[DFT (r2SCAN)] Nb₅Mo₇Pt₂Al₂ (Pm, no. 6): cell parameter a = 7.128 Å, lattice parameter b = 5.073 Å, lattice constant c = 7.132 Å
[DFT (r2SCAN)] CaAu₃Al₇ (R3̄c, no. 167): cell parameter a = 8.051 Å, lattice constant c = 21.23 Å
[DFT (r2SCAN)] SrMg6Ga2 (P4/mmm): cell parameter a = 4.546 Å, lattice constant c = 10.22 Å
[DFT (r2SCAN)] 4H hexagonal Ag, substitutional Ni (site 1 of 2), 1 in every 36 substituted (remark: doubtful: the k-mesh, or the interpolation on it, may be too coarse): cell parameter a = 2.877 Å, lattice constant c = 9.538 Å
[r²SCAN+D3(BJ)] ZrS₃ (P2₁/m, no. 11), Cu substitutional on S (site 1 of 3), 1 in every 24 substituted: cell parameter a = 5.032 Å, lattice parameter b = 3.635 Å, lattice constant c = 9.007 Å, average distance from the dopant atom to the nearest neighboring atom = 2.247 Å, relative change in volume per atom = -2.335 %
[DFT (r2SCAN)] Sc₆ZrSe₈ (I4/mmm, no. 139), S substitutional on Se (6-fold site), 1 in every 16 substituted: cell parameter a = 7.651 Å, lattice constant c = 10.85 Å, average distance from the impurity site to the 6 nearest atoms = 2.549 Å, relative change in volume per atom = -0.745 %
[DFT (r2SCAN)] NaICl₂ (R3̄m, no. 166), Te substitutional on I, 1 in every 7 substituted: cell parameter a = 4.303 Å, lattice constant c = 23.49 Å, average distance from the impurity site to the 2 nearest atoms = 2.613 Å, relative change in volume per atom = -1.030 %
[DFT (r2SCAN)] Ta₄Nb₃W (P4/mmm, no. 123): cell parameter a = 3.279 Å, lattice constant c = 13.19 Å
[DFT (r2SCAN)] Y4SnBi2 (I-42d): cell parameter a = 9.324 Å, lattice constant c = 9.406 Å
[DFT (r2SCAN)] PtCoO₂ delafossite, Te substitutional on Co, 1 in every 7 substituted: cell parameter a = 2.891 Å, lattice constant c = 18.02 Å, average distance from the impurity site to the 6 nearest atoms = 2.127 Å, relative change in volume per atom = 6.315 %
[hybrid DFT (HSE06)] rocksalt CaPo: cell parameter a = 6.539 Å, theoretical density = 5.917 g/cm3, average nearest-neighbor distance = 3.269 Å, mean nearest-neighbour (NN) distance of polonium for a coordination number of 6 = 3.269 Å; vs lab value: a = 6.514 Å (295 K), density = 6.04 g/cm³ (halite type)
[DFT (r2SCAN)] Y₂IrSi (C2, no. 5): cell parameter a = 4.199 Å, lattice parameter b = 10.63 Å, lattice constant c = 3.941 Å
[DFT (r2SCAN)] Ni₂InSn (Pmm2, no. 25), Co substitutional on Ni (site 1 of 4), 1 in every 12 substituted: cell parameter a = 4.370 Å, lattice parameter b = 5.168 Å, lattice constant c = 9.012 Å, average distance from the impurity site to the 10 nearest atoms = 2.611 Å, relative change in volume per atom = -0.137 %
[DFT (r2SCAN)] NbRhCu₄ (F4̄3m, no. 216): cell parameter a = 6.726 Å
[DFT (r2SCAN)] V₁₂MnAl₃ (Pmmm, no. 47): cell parameter a = 4.727 Å, lattice parameter b = 4.744 Å, lattice constant c = 9.504 Å
[DFT (r2SCAN)] SrCa3Zn2 (P4mm): cell parameter a = 3.770 Å, lattice constant c = 13.51 Å
[DFT (r2SCAN)] Ti2Mo2Rh (I4/mmm), Hf substituting for Mo, 1 in 10: cell parameter a = 3.130 Å, lattice constant c = 15.79 Å, average distance from the impurity site to the 8 nearest atoms = 2.766 Å, relative change in volume per atom = 1.286 %
[DFT (PBEsol)] Au₄InSi (P1̄, no. 2): cell parameter a = 4.484 Å, lattice parameter b = 6.622 Å, lattice constant c = 7.716 Å
[DFT (r2SCAN)] MgGa (P1̄, no. 2), Sn substitutional on Ga, 1 in every 16 substituted: cell parameter a = 5.479 Å, lattice parameter b = 8.004 Å, lattice constant c = 7.996 Å, average distance from the impurity site to the 10 nearest atoms = 2.977 Å, relative change in volume per atom = 1.924 %
[DFT (PBEsol)] Mn₃Ge (P6₃/mmc, no. 194), In substitutional on Ge, with 16.7% indium: cell parameter a = 5.126 Å, lattice constant c = 4.128 Å, average distance from the impurity site to the 12 nearest atoms = 2.630 Å, relative change in volume per atom = 2.199 %
[DFT (r2SCAN)] AgAl5 (P-3m1): cell parameter a = 2.875 Å, lattice constant c = 13.54 Å
[DFT (r2SCAN)] trigonal Cs₃Sb₂Cl₉ (P3̄m1, no. 164), Ge substitutional on Sb, 1 in every 4 substituted: cell parameter a = 7.556 Å, lattice constant c = 9.218 Å, average distance from the impurity site to the 6 nearest atoms = 2.513 Å, relative change in volume per atom = -3.094 %
[DFT (r2SCAN)] hcp Ni (P6₃/mmc, no. 194): cell parameter a = 2.448 Å, lattice constant c = 4.070 Å, theoretical density = 9.225 g/cm3, average nearest-neighbor distance = 2.448 Å, mean nearest-neighbour (NN) distance of nickel for a coordination number of 12 = 2.463 Å; vs lab value: a = 2.49 Å (α, hcp); Ni (cubic close-packed, Fm-3m): density = 8.902 g/cm³ (298 K)
[DFT (r2SCAN)] Ca2TiPt3Si4 (C222), Co substituting for Pt (4-fold site), 1 in 9: cell parameter a = 5.774 Å, lattice parameter b = 5.782 Å, lattice constant c = 10.53 Å, average distance from the impurity site to the 4 nearest atoms = 2.439 Å, relative change in volume per atom = -0.916 %
[DFT (r2SCAN)] HfPdNiAl (P3̄m1, no. 164): cell parameter a = 4.152 Å, lattice constant c = 8.331 Å
[DFT (r2SCAN)] Ir2Si (Pnma), Sb substituting for Si, 1 in 8: cell parameter a = 5.333 Å, lattice parameter b = 4.017 Å, lattice constant c = 7.746 Å, average distance from the impurity site to the 7 nearest atoms = 2.595 Å, relative change in volume per atom = 2.835 %
[DFT (r2SCAN)] Cs₂TaI₆ (Fm3̄m, no. 225), Te substitutional on I, 1 in every 24 substituted: cell parameter a = 11.66 Å, average distance from the dopant atom to the nearest neighboring atom = 2.546 Å, relative change in volume per atom = 0.108 %
[hybrid DFT (HSE06)] Cs₃HSe₂O₈ phase III: cell parameter a = 11.43 Å, lattice parameter b = 6.353 Å, lattice constant c = 8.838 Å, β (conventional cell) = 116.0 degrees; vs lab value: a = 10.901, b = 6.391, c = 8.448 Å (295 K, powder X-ray diffraction, on the paper's own axes)
[r²SCAN+rVV10] TiW₂NbSe₈ (P6̄m2, no. 187), Mo substitutional on W, 1 in every 8 substituted: cell parameter a = 3.384 Å, lattice constant c = 25.94 Å, average distance from the impurity site to the 6 nearest atoms = 2.549 Å, relative change in volume per atom = 0.023 %
[DFT (r2SCAN)] Rb₃NaBe₂F₈ (P3̄m1, no. 164), Li substitutional on Be, with 25% lithium: cell parameter a = 5.757 Å, lattice constant c = 7.534 Å, average distance from the impurity site to the 4 nearest atoms = 1.812 Å, relative change in volume per atom = 1.935 %
[DFT (r2SCAN)] rhombohedral perovskite LaCuO₃, Pb substitutional on Cu, 1 in every 8 substituted: cell parameter a = 5.566 Å, lattice constant c = 13.36 Å, average distance from the impurity site to the 6 nearest atoms = 2.121 Å, relative change in volume per atom = 4.323 %
[DFT (r2SCAN)] In₃SnBi (P1̄, no. 2), Sb substitutional on Sn, 1 in every 6 substituted: cell parameter a = 4.907 Å, lattice parameter b = 5.019 Å, lattice constant c = 12.05 Å, average distance from the impurity site to the 12 nearest atoms = 3.516 Å, relative change in volume per atom = 0.813 %